Formula; Space group; System; Method; Remark; Calculated energy gap [eV]; lab value
Gd2CoAl4Ge2(101) slab; I4/mmm, no. 139; 8.0 Å thin film; HSE06; -; 0.00; -
Nb2Co5Ir; I4/mmm, no. 139; -; LDA; -; 0.00; -
Pd6Sb2P; P-62m, no. 189; -; HSEsol; -; 0.00; -
Mg3SnSTe2Se; Cm, no. 8; -; MN15; -; 2.41; -
Mg3Zr4(0001) slab; P6_3/m, no. 176; 12.4 Å thin film; HSE06; -; 0.00; -
La2Au4Ag3(001) slab; Fmmm, no. 69; 7.2 Å thin film; HSE12; -; 0.00; -
Ru3Ni(11-20) slab; P-6m2, no. 187; 4.0 Å thin film; r2SCAN; -; 0.00; -
VW2Cr3; P4/mmm; (110) surface, 4.2 Å film; HSE06; -; 0.00; -
C-type Tm2Si2O7; -; -; PBEsol; not the ground state; 0.00; -
HfPd4Al3; R-3m; (11-20) surface, 8.8 Å film; HSE06; -; 0.00; -
Y2Rh3Si; P63/mmc; (10-10) surface, 14.2 Å film; HSE06; -; 0.00; -
RuIr2Co; -; thin (100)-oriented layer, film thickness ca. 8 Å, Miller indices {110} in the underlying tetragonal lattice, Pt substitution at the outermost Ru positions; HISS; -; 0.00; -
Cu4In4Te3SeS4; P1, no. 1; -; HSE06; -; 0.23; -
AuCuSn3(010) slab; P-1, no. 2; 13.8 Å thin film; HSE06; -; 0.00; -
GaNbO4; P2/c; (010) surface, 5.6 Å film; HSE06; doubtful: the cells may differ in a second way, such as a distortion that only some of them made, so their differences needn't come from the stated change; 5.32; -
Zr3Sn; -; (001) film, about 10 Å thick, with Ge for the outermost Sn; MGGAC; -; 0.00; -
Ni5As2(110) slab; Ibam, no. 72; 10.3 Å thin film; HSE12s; -; 0.00; -
Rh2NiInB; P4/mmm, no. 123; -; TM; -; 0.00; -
KFeCl3; C2/m, no. 12; -; PBEsol; doubtful: the gap is so narrow that the bands may be crossed or inverted; 0.13; -
MgTe; P4_2/mnm, no. 136; -; HSE06; -; 3.28; MgTe (zincblende, F-43m): band gap = 3.4 eV (direct, low temperature)
R-Nb2O5; -; -; r2SCAN; -; 2.73; Nb2O5 (phase not stated): band gap = 3.4 eV (approximate)
Ag2ZnSiTe4; Fmm2, no. 42; -; B3PW91; -; 1.28; -
CdZnS2; -; thin (110)-oriented layer, thickness ≈ 10 Å, indexed as {21-30} in the underlying hexagonal cell, Se substituted for the outermost S; HSE06; -; 2.56; -
Li2ZnHfS4; P-42m; -; HSE06; -; 3.09; -
VMo3; -; thin (010)-oriented layer, slab thickness ca. 9 Å, Miller indices {110} in the underlying cubic lattice, Nb substitution at the outermost V positions; HSE06; -; 0.00; -
Ir2Co(110) slab; I4/mmm, no. 139; 9.4 Å thin film; r2SCAN; -; 0.00; -
BaSrSn2N4; I-4, no. 82; -; B1WC; -; 2.36; -
CaZn2AlSi(010) slab; Imm2, no. 44; 12.3 Å thin film; r2SCAN+D3(BJ); -; 0.00; -
Pt7AlGe2; I4/mmm; -; HSE06; -; 0.00; -
YPd2Sn; P6_3/mmc, no. 194; -; HSE06; -; 0.00; YPd2Sn (D0_3 (BiF3 type), Fm-3m): band gap = 0 eV (a metal, no gap)
WSSe; Pnma, no. 62; two-dimensional (2D) nanosheet, thickness of 2 layers; LDA; -; 1.31; WSSe (P3m1): optical gap = 1.89 eV (film, 1 layer, 4 K, reflectance contrast and photoluminescence)
Ag2HgGeS4; I-4, no. 82; -; r2SCAN; -; 0.83; -